Task: estimate the PBEsol result for Sn2Cu3Ag3 [No. 25].
Answer: density of states within about 0.2 eV of the Fermi energy 0.287 states/eV per atom

Task: estimate the PBEsol result for SiSn [R3m].
Answer: density of states within about 0.2 eV of the Fermi energy 0.135 states/eV per atom

Task: estimate the r²SCAN result for SnSi3CGe3 [No. 25] (ε_biax = -1.2% in the (001) plane).
Answer: density of states within about 0.2 eV of the Fermi energy 0.102 states/eV per atom, strain energy 3.078 meV per atom and half-trace of the in-plane stress tensor (compression negative) -2.055 GPa

Q: What does rSCAN give for Bi2AlGa [No. 156] (remark: doubtful: the k-mesh, or the interpolation on it, may be too coarse)?
A: The density of states within about 0.2 eV of the Fermi energy is 0.019 states/eV per atom.

Q: What does PBEsol give for TaCo6GeSi [No. 174] (non-spin-polarized)?
A: The density of states within about 0.2 eV of the Fermi energy is 1.248 states/eV per atom and the relative energy (reference: run with ferromagnetic initial moments) is 5.33 meV per Co atom.

Q: What does r²SCAN give for PdSr [No. 63]?
A: The density of states within about 0.2 eV of the Fermi energy is 0.238 states/eV per atom.

Q: What does PBEsol give for RuCoAl2 [I4/mmm]?
A: The density of states within about 0.2 eV of the Fermi energy is 0.534 states/eV per atom.

Q: What does PW91 give for Ni3Nb [No. 139] (at 6 gigapascals)?
A: The density of states within about 0.2 eV of the Fermi energy is 0.405 states/eV per atom and the Fermi velocity averaged over the Fermi surface is 4.140 10⁵ m/s.

Task: estimate the WC result for MgZr [No. 123] (fixed PdMg cell).
Answer: density of states within about 0.2 eV of the Fermi energy 0.571 states/eV per atom, Fermi velocity averaged over the Fermi surface 4.396 10⁵ m/s, C11 245.3 GPa, C12 155.3 GPa, C13 203.4 GPa and C33 190.7 GPa

Task: estimate the PBEsol result for TaScGeO [No. 187].
Answer: density of states within about 0.2 eV of the Fermi energy 0.754 states/eV per atom

Task: estimate the PBE result for β-AgMgSb [P4/nmm].
Answer: density of states within about 0.2 eV of the Fermi energy 0.335 states/eV per atom, Voigt–Reuss–Hill shear modulus 14.95 GPa, Hill Young's modulus E_H 40.78 GPa, C11 73.62 GPa, C12 27.31 GPa and C13 43.89 GPa
In the lab, AgMgSb (I-4c2) shows a Young's modulus of 55 GPa (polycrystal, nanostructure, indentation).

Task: estimate the r²SCAN result for Sn2PbSi [R3m].
Answer: density of states within about 0.2 eV of the Fermi energy 0.089 states/eV per atom

Q: What does LDA give for GaIr4Zr [No. 216]?
A: The density of states within about 0.2 eV of the Fermi energy is 0.969 states/eV per atom.

Task: estimate the SCAN result for SnCuAg2 [No. 156].
Answer: density of states within about 0.2 eV of the Fermi energy 0.350 states/eV per atom and Fermi velocity averaged over the Fermi surface 9.413 10⁵ m/s

Task: estimate the PBEsol result for Li2VOsO6 [R3].
Answer: density of states within about 0.2 eV of the Fermi energy 0.551 states/eV per atom

Task: estimate the PBE+D3(BJ) result for TiSnTe4 [P2/m] (+2% uniaxial strain along [010]).
Answer: density of states within about 0.2 eV of the Fermi energy 0.555 states/eV per atom, strain energy 2.174 meV per atom and uniaxial stress σ (positive in tension) 1.196 GPa

Task: estimate the LAK result for W2TaCN2 [No. 156].
Answer: density of states within about 0.2 eV of the Fermi energy 0.334 states/eV per atom

Q: What does PBE give for AlPtW6 [No. 200]?
A: The density of states within about 0.2 eV of the Fermi energy is 0.432 states/eV per atom.

Q: What does PBEsol give for cubic FeBaO3?
A: The density of states within about 0.2 eV of the Fermi energy is 0.231 states/eV per atom and the electron spin polarization in an energy window around E_F is -22.74 %.

Task: estimate the PBE result for Ta3Mn3Sb2 [Pmm2] (+2.4% biaxial strain in the (010) plane, other dimensions held).
Answer: density of states within about 0.2 eV of the Fermi energy 0.705 states/eV per atom, electron spin polarization in an energy window around E_F 28.72 %, maximum spin magnetic moment on a single atom 2.544 μB, strain energy 20.24 meV per atom and half-trace of the in-plane stress tensor (compression negative) 7.580 GPa

Task: estimate the rev-vdW-DF2 result for SnAuLi2 [No. 216] (ε_biax = +2.4% in the (111) plane).
Answer: density of states within about 0.2 eV of the Fermi energy 0.265 states/eV per atom, Fermi velocity averaged over the Fermi surface 10.14 10⁵ m/s, strain energy 8.228 meV per atom and half-trace of the in-plane stress tensor (compression negative) 2.971 GPa

Q: What does PBEsol give for AlScIn2O6 [No. 123]?
A: The density of states within about 0.2 eV of the Fermi energy is 0.367 states/eV per atom.

Q: What does r²SCAN give for Ga2PdLi [No. 225]?
A: The density of states within about 0.2 eV of the Fermi energy is 0.210 states/eV per atom and the Fermi velocity averaged over the Fermi surface is 11.31 10⁵ m/s.

Q: What does AM05 give for Ni [I4/mmm] (at 4 GPa)?
A: The density of states within about 0.2 eV of the Fermi energy is 1.454 states/eV per atom, the Fermi velocity averaged over the Fermi surface is 3.094 10⁵ m/s, the electron spin polarization in an energy window around E_F is -66.27 % and the maximum spin magnetic moment on a single atom is 0.586 μB.
In the lab, Ni (Fm-3m) at ambient pressure shows an ordered moment of 0.62 μB (for Ni, neutron scattering).